Computed values

Compound & Symmetry & System & Functional & Remark & Result & experiment \\
\hline
In$_8$PAs$_7$ & Pm & neutral antisite P on the As sublattice (site 2 of 7), 32-atom cell, from the pure elements & DFT-HSE06 & doubtful: it includes the strain energy of another functional's geometry & formation energy E$_f$ 0.13 eV & - \\
CaPS$_3$ & R$\bar{3}$ & isolated sheet, 4 layers & HSE06+D3 & - & electron affinity χ 3.58 eV & - \\
HgZn$_3$S$_2$Se$_2$ & Pmm2 & - & DFT-HSE06 & - & volume 22.9 Å3/atom & - \\
VWGe$_4$ & P4/mmm & (101) face, 9.1 Å film & DFT-HSE06 & doubtful: it includes the strain energy of another functional's geometry & E$_{surf}$ 1.82 J/m2 & - \\
Nb$_3$Br$_8$ & P$\bar{3}$m1 & - & r²SCAN+D3(BJ)-ATM & - & volume 26.0 Å3/atom & Nb3Br8 (R-3m): volume = 25.64 Å³/atom (diffraction) \\
PtNi2Ga & I-4m2 & - & DFT-HSE06 & - & D(E) averaged from about 0.2 eV below to about 0.2 eV above E$_F$ 0.668 states/eV per atom; average Fermi velocity 4.211 10⁵ m/s & - \\
LaAlS$_3$ & R$\bar{3}$c & - & DFT-PBEsol & - & volume 19.9 Å3/atom & - \\
NaBa$_4$CuC$_2$O$_{10}$ & I$\bar{4}$2m & neutral Ba vacancy, 36-atom cell & r²SCAN+D4 & doubtful & calculated largest E$_g$ near the Fermi energy 2.345 eV & - \\
WMo$_5$Co$_7$ & R3m & Ta atom occupying a W lattice site, 1 in 4 & DFT-r2SCAN & - & D(E) averaged from about 0.4 eV below to about 0.4 eV above E$_F$ 1.061 states/eV per atom; near-E$_F$ spin polarization -21.54 %; total spin moment per cell 45.82 μB; largest local magnetic moment (spin contribution) 1.863 μB & - \\
Ta$_5$Mn$_4$Fe & P4/mmm & (110) face, 4.3 Å film & DFT-r2SCAN & doubtful & near-E$_F$ spin polarization -36.91 % & - \\
ZrPtSi$_2$ & Cmcm & As atom occupying a Si lattice site (3-fold site), 1 in 36 & DFT-r2SCAN & - & D(E) averaged from about 0.4 eV below to about 0.4 eV above E$_F$ 0.232 states/eV per atom & - \\
TaTiPtAl$_3$ & P6$_3$mc & - & EAM (force field) & doubtful: it relaxed to a cell whose proportions differ from the given one's by over 8% & G$_{Hill}$ 24.07 GPa; Young's modulus (Voigt–Reuss–Hill average) 67.57 GPa; frequency of the highest optical mode at Γ in the computed cell 428.1 1/cm; energy of mixing ΔE$_{mix}$ (reference states: Ta$_2$PtAl$_3$ and Ti$_2$PtAl$_3$, both in space group P63/mmc) 25.11 meV per atom; Poisson's ratio from the Hill-averaged bulk and shear moduli 0.404; v$_L$ (polycrystal) 4.214 km s⁻¹ & - \\